Computed values

rhombohedral intermetallic Pd2Zn3 (R-3m, rhombohedral), In atom occupying a Zn lattice site (next to 6 Pd and 8 Zn), 1 of 21 replaced by r2SCAN → lattice constant a 4.225 Å, lattice constant c 13.84 Å, mean distance from the doped site to its 14 nearest neighbours 2.877 Å, change in volume per atom 1.561 %
tetragonal intermetallic Sr3LaPd4 (P4/mmm, tetragonal) by vdW-DF2 → density of states within about 0.4 eV of the Fermi level 0.367 states/eV per atom
tetragonal AsCu3S4 (I-42m, tetragonal) by PBEsol → density of states within about 0.4 eV of the Fermi level 0.274 states/eV per atom
tetragonal intermetallic Sr2Ir3CuGa4 (P-4m2, tetragonal), Ca atom occupying a Sr lattice site, with 10% calcium by r2SCAN → density of states within about 0.4 eV of the Fermi level 0.428 states/eV per atom
monoclinic ordered Hf0.5Ti0.5SSe (C2/m, monoclinic), neutral antisite Hf on the Ti sublattice, 36-site supercell by PBE0+SOC → calculated widest gap near the Fermi level 1.135 eV, calculated gap between filled and empty levels 1.135 eV
orthorhombic strontium copper zinc silicide Sr2Cu4ZnSi3 (C222, orthorhombic), Ge atom occupying a Si lattice site (4-fold site), 1 of 9 replaced by PBEsol → density of states within about 0.4 eV of the Fermi level 0.405 states/eV per atom
monoclinic O3PdSe (P2_1/m, monoclinic) by r²SCAN+rVV10 → lattice constant a 3.864 Å, lattice constant b 6.418 Å, lattice constant c 6.050 Å, density 5.192 g/cm³, mean distance to the nearest neighbour 1.787 Å, β of the conventional cell 95.69 ° [experiment: a = 3.888, b = 6.417, c = 6.105 Å (single crystal, 193 K, single-crystal X-ray diffraction, on the paper's own axes)]
tetragonal tungsten iron boride W2FeB2 (P4/mbm, tetragonal), Al atom occupying a B lattice site, 1 of 12 replaced by LDA → density of states within about 0.4 eV of the Fermi level 0.605 states/eV per atom, spin polarisation near the Fermi level -31.12 %, net spin moment of the cell 9.057 μB, largest spin moment on one atom 1.486 μB
monoclinic BaGeO5Zr (C2/c, monoclinic), Bi atom occupying a Ge lattice site, 1 of 4 replaced by HSE06 → substitution energy 4.0 eV
hexagonal niobium telluride NbTe2 (P-6m2, hexagonal), two-dimensional (2D) nanosheet, layer count 2 by HSE06+D3(BJ) → calculated band gap 0.0 eV [experiment: bulk NbTe2 (C2/m): band gap = 0 eV (a metal, no gap)]
monoclinic intermetallic TaMo (C2/m, monoclinic), (010) face, 4.5 Å thick by EAM (force field) → surface energy 2.1 J/m²
tetragonal lanthanum iron silicide LaFeSi3 (I4mm, tetragonal), neutral vacancy on the La sublattice, 25-site supercell by WC (remark: doubtful: the average over energy may be far from the value at the Fermi level itself, and can even change the other way) → density of states within about 0.4 eV of the Fermi level 0.570 states/eV per atom
monoclinic Pb3SSe5Sn2 (C2/m, monoclinic) by optB88-vdW → density of states within about 0.4 eV of the Fermi level 0.303 states/eV per atom
NiAl3 (Pmmm), Cu substituting for Ni, 1 in 8 by BEEF-vdW (remark: doubtful: it includes the strain energy of another functional's geometry) → substitution energy 0.8 eV
orthorhombic hafnium zirconium nitride HfZr2N (Immm, orthorhombic), neutral vacancy on the N sublattice, 36-site supercell by HISS → density of states within about 0.4 eV of the Fermi level 0.418 states/eV per atom
rhombohedral In5N3P2 (R3m, rhombohedral), (11-20) face, 3.7 Å thick by r²SCAN+D3(BJ)-ATM → calculated smallest direct gap 1.640 eV
rhombohedral intermetallic TiNb2Ru4Al (R-3m, rhombohedral) by HSE06 → density of states within about 0.4 eV of the Fermi level 0.281 states/eV per atom
Ba2SrAu3O6 (C2/m) by TM → density of states within about 0.4 eV of the Fermi level 1.108 states/eV per atom, energy of mixing from BaAuO2 and SrAuO2 in the R-3m structure 0.915 meV/atom
monoclinic AgCuGe2P2S2 (Pm, monoclinic) by r²SCAN+SOC → density of states within about 0.4 eV of the Fermi level 0.102 states/eV per atom
tetragonal intermetallic V4Mo3Fe (P4/mmm, tetragonal), neutral antisite Fe on the Mo sublattice (8-fold site), 32-site supercell by PBEsol → density of states within about 0.4 eV of the Fermi level 0.796 states/eV per atom, spin polarisation near the Fermi level 13.80 %, largest spin moment on one atom 1.168 μB
rhombohedral intermetallic BaIrRh2In4 (R-3m, rhombohedral), (10-10) face, 3.9 Å thick by r²SCAN+SOC (remark: doubtful) → density of states within about 0.2 eV of the Fermi level 0.567 states/eV per atom
monoclinic Co2Ge2La2N (C2/m, monoclinic), (010) face, 5.9 Å thick by vdW-DF3-opt2 (remark: doubtful: it includes the strain energy of another functional's geometry) → surface energy 1.6 J/m²
tetragonal O4SiSr2 (I4/mmm, tetragonal) by AM05 (remark: doubtful) → mean electron effective mass 0.55 electron masses
chalcopyrite BCuS2, Ge atom occupying a Cu lattice site, 1 of 8 replaced by r²SCAN+rVV10 (remark: doubtful) → net spin moment of the cell 0.407 μB, largest spin moment on one atom 0.099 μB